Simulation summary

Q: What does r2SCAN give for monoclinic ordered CsTe0.75Se0.25 [Pm, No. 6]?
A: The atomic volume is 44.6 Å3/atom.

Task: estimate the PBEsol result for orthorhombic Mn2C [Pnnm, No. 58] (uniaxial [010] strain of +0.8%).
Answer: E_strain 0.388 meV per atom and uniaxial normal stress (compression negative) 1.629 GPa

Task: estimate the PET-MAD-S 1.6 (machine-learned potential) result for In3AlN2As2 [P3m1] (remark: doubtful: the cell is unstable against strain in DFT).
Answer: bulk modulus B0 84 GPa

Task: estimate the vdW-DF3-opt1 result for hexagonal AlY2BN4 [P-6m2, No. 187] (remark: doubtful: it includes the strain energy of another functional's geometry).
Answer: enthalpy of formation -0.60 eV/atom

Task: estimate the r2SCAN result for tetragonal CuGdMg2 [I4/mmm, No. 139] (in the Mg2GdAg lattice).
Answer: computed energy band gap 0.00 eV

Q: What does r2SCAN give for cubic InFe4Ti [F-43m, No. 216] (remark: doubtful)?
A: The ΘD (elastic) is 443.1 K.

Task: estimate the HSE06 result for cubic Ga3AlAu4Zr4 [P-43m, No. 215] (uniaxial [001] strain of +3%).
Answer: computed energy band gap 0.82 eV

Q: What does HSE12s give for NbCrPt14 [P-1]?
A: The DOS within ~0.4 eV of EF is 0.680 states/eV per atom, the spin polarization around the Fermi energy is 19.52 % and the highest spin moment of any atom is 3.538 μ_B.

Experimentally, ZnCu2SiS4 (Pc) has a = 6.134 Å (synchrotron powder X-ray diffraction, on the paper's own axes). Experimentally, ZnCu2SiS4 (orthorhombic, Pmn21) has a density of 3.94 g/cm³.
Q: What does HSE06 give for wurtzite-kesterite ZnCu2SiS4?
A: The lattice parameter a is 6.144 Å, the unit-cell edge length b is 6.409 Å, the unit-cell edge length c is 9.649 Å, the volumetric mass density is 3.950 g cm⁻³, the mean NN distance is 2.205 Å and the conventional-cell β is 129.5 deg.

Task: estimate the r2SCAN result for Mg6MnO8 [Fm-3m] (+1% uniaxial strain along [001]).
Answer: highest spin moment of any atom 2.663 μ_B

Task: estimate the rVV10 result for monoclinic C5H8F4N2O [C2/c, No. 15] (biaxially strained by -0.75% in the (001) plane).
Answer: computed energy band gap 3.64 eV

Task: estimate the RPA@r2SCAN result for monoclinic Ag2V [C2/m, No. 12].
Answer: enthalpy of formation 0.33 eV/atom

Q: What does PBEsol give for cubic PbCo2Mn [Fm-3m, No. 225] (uniaxial [001] strain of -1.5%)?
A: The computed energy band gap is 0.00 eV.

Q: What does r2SCAN give for cubic RhRb3H6 [Fm-3m, No. 225] (external pressure of 3 GPa)?
A: The lattice parameter a is 8.423 Å, the volumetric mass density is 4.061 g cm⁻³ and the mean NN distance is 2.014 Å.

Task: estimate the TM result for tetragonal HgMgGe2P4 [I-4, No. 82] (uniaxial [001] strain of -1.2%) (remark: doubtful).
Answer: effective mass of electrons 0.18 m0

Task: estimate the r2SCAN result for monoclinic Hg2Mg2Se3S [Pm, No. 6].
Answer: atomic volume 26.9 Å3/atom